DFT results

| Formula | Symmetry | experiment | Functional | Average volume per atom [Å3/atom] |
|---|---|---|---|---|
| Sr2HgBiAs | P2_1/m | - | r2SCAN+rVV10 | 33.2 |
| Sc4Rh3Ge | Pmmm | - | DFT-r2SCAN | 17.1 |
| Sc2Ni5AlB2 | P4/mbm | - | DFT-r2SCAN | 11.5 |
| CsV2O5 | P2_1/c | volume 16.89 Å³/atom (diffraction) | r2SCAN+U | 17.3 |
| TlVHCl6 | P1 | - | r2SCAN+U+rVV10 | 25.4 |
| TaMoPt2 | I4/mmm | - | DFT-r2SCAN | 15.6 |
| C11H14N2OS | P-1 | - | r2SCAN+rVV10 | 9.2 |
| RbAu2As | Cmcm | - | r2SCAN+rVV10 | 29.5 |
| C10H22Br2N2 | C2/c | - | r2SCAN+rVV10 | 9.1 |
| Y4ZnBi | F-43m | - | DFT-r2SCAN | 28.8 |
| In2SbP | Cm | - | r2SCAN+rVV10 | 29.7 |
| CeSe4Br6 | P-1 | - | r2SCAN+rVV10 | 32.1 |
| Pd4Sn3Ge | Pm | - | DFT-r2SCAN | 18.7 |
| Mo2CrSi6 | C222 | - | DFT-r2SCAN | 12.8 |
| MgTaRh2 | Fm-3m | - | DFT-r2SCAN | 15.2 |
| scandium arsenate | Cmcm | - | DFT-r2SCAN | 12.8 |